Computed values

When cubic potassium metaaluminate is calculated with WC, the K0 is 94 GPa.
When Pd2SnGe (space group Pmn21) (-3% uniaxial strain along [100]) is calculated with rVV10, the average DOS within approximately ±0.2 eV of the Fermi level is 0.282 states/eV per atom and the uniaxial stress σ (positive in tension) is -1.040 GPa.
We ran SevenNet-l3i5 (machine-learned potential) on RbNbS3 (space group Amm2) (remark: without LO-TO splitting) and found that its top zone-centre optical mode is 410 cm-1.
We ran PBEsol on Ta3W2C5 (space group C2/m) (-4.5% equibiaxial strain in (001), other strain components zero) and found that its mean nearest-neighbor separation is 2.103 Å, its smallest first-neighbour distance of tantalum is 2.104 Å and its longest Ta–neighbour distance in the first coordination sphere is 2.198 Å.
We ran SCAN on BaSrInBiSe6 (space group F-43m) and found that its average DOS within approximately ±0.2 eV of the Fermi level is 0.674 states/eV per atom.
We ran EAM (force field) on FePtAuNi (space group Pmmm) (remark: not the ground state) and found that its volume per atom is 13.4 Å³/atom.
When Mn3Fe3Ni4 (space group P4/mmm) (+3.6% axial strain in the [110] direction) is calculated with MEAM (force field), the volume per atom is 11.8 Å³/atom.
We ran LAK on LiHfAu2 (space group Fm-3m) (under 2 GPa) and found that its volume per atom is 17.8 Å³/atom.
We ran PBE on Ta2W2Mo (space group I4mm) (biaxial ε∥ = +2%, (001) plane) and found that its average DOS within approximately ±0.2 eV of the Fermi level is 0.542 states/eV per atom, its strain energy is 18.05 meV/atom and its mean in-plane normal stress in the tension-positive convention is 8.570 GPa.
We ran CHGNet 0.3.0 (machine-learned potential) on Co6GeSi5 (space group Pmm2) (-2.25% axial strain in the [001] direction) (remark: doubtful: it relaxed to a cell whose proportions differ from the given one's by over 8%) and found that its strain energy is 1.006 meV/atom and its uniaxial stress σ (positive in tension) is -1.448 GPa.
When TaW3Mo2N6 (space group P3m1) (biaxial ε∥ = -0.8%, (0001) plane) is calculated with SCAN, the average DOS within approximately ±0.4 eV of the Fermi level is 0.477 states/eV per atom.
We ran PET-OMat-S (machine-learned potential) on TiSi5C6 (space group P3m1) (+1% uniaxial strain along [11-20], other dimensions held) and found that its strain energy is 1.385 meV/atom and its uniaxial stress σ (positive in tension) is 4.015 GPa.
We ran PBE+U on Gd2Ni3Si5 (space group Ibam) and found that its volume per atom is 15.3 Å³/atom.
We ran PBEsol on NaLaHf2O6 (space group Amm2) (under 4 GPa) and found that its electron band mass is 0.72 m₀.
When MgZnO2 (space group R-3m) (biaxial ε∥ = +2%, (0001) plane) is calculated with PBE, the strain energy is 7.718 meV/atom and the mean in-plane normal stress in the tension-positive convention is 6.325 GPa.
We ran PBE on 3C-metallic silver and found that its average DOS within approximately ±0.2 eV of the Fermi level is 0.275 states/eV per atom, its mean Fermi velocity ⟨vF⟩ is 13.87 10⁵ m/s, its Drude plasma energy ħω_p averaged over directions is 8.957 eV and its ρ0λ averaged over transport directions is 8.705 10⁻¹⁶ Ω m². When it is measured, the plasma energy is 8.88 eV (Drude fit to reflectance).
When Ge7C (space group Amm2) is calculated with PBEsol, the mass density is 5.397 g/cm^3, the mean nearest-neighbor separation is 2.241 Å, the cell length a is 3.832 Å, the lattice constant b is 7.687 Å, the unit-cell edge length c is 10.87 Å and the mean distance d_avg of the 4 nearest atoms from the C site is 2.152 Å.
We ran PBEsol on CrCo2Al (space group Fm-3m) (biaxial ε∥ = +0.8%, (001) plane) and found that its computed E_gap is 0.00 eV. In the lab, unstrained CrCo2Al (L2_1, Fm-3m) shows a band gap of 0 eV (metallic, no gap).
We ran PBE on KNbO2S (space group P4mm) and found that its shear modulus (VRH average) is 28.31 GPa, its E_VRH is 74.08 GPa, its isotropic Poisson ratio (VRH) is 0.308, its longitudinal wave speed cL in a polycrystal is 5.440 km s⁻¹, its polycrystalline shear wave velocity is 2.864 km s⁻¹ and its Debye temperature from elastic constants is 358.1 K.
When Ta5WN6 (space group Pmm2) is calculated with PET-OMAD-S (machine-learned potential), the softest optical mode frequency at q = 0 (negative if unstable) is 116.8 cm-1.
When YInGa4Al2N8 (space group Pm) (under uniaxial strain of +2.4% in the [100] direction, other dimensions fixed) is calculated with GLLB-SC, the computed direct gap Eg,dir is 2.558 eV.
When HgVF6 (space group P4_2/mcm) is calculated with r2SCAN, the magnetization M is 0.12 Bohr magnetons per atom.
When wurtzite magnesium monosulfide is calculated with optB88-vdW, the volume per atom is 23.4 Å³/atom. Measurements on MgS (Fm-3m) find a volume of 17.61 Å³/atom (diffraction).
We ran PBE+U on SrCrOF4 (space group Fdd2) and found that its cell length a is 8.096 Å, its lattice constant b is 26.33 Å and its unit-cell edge length c is 7.272 Å.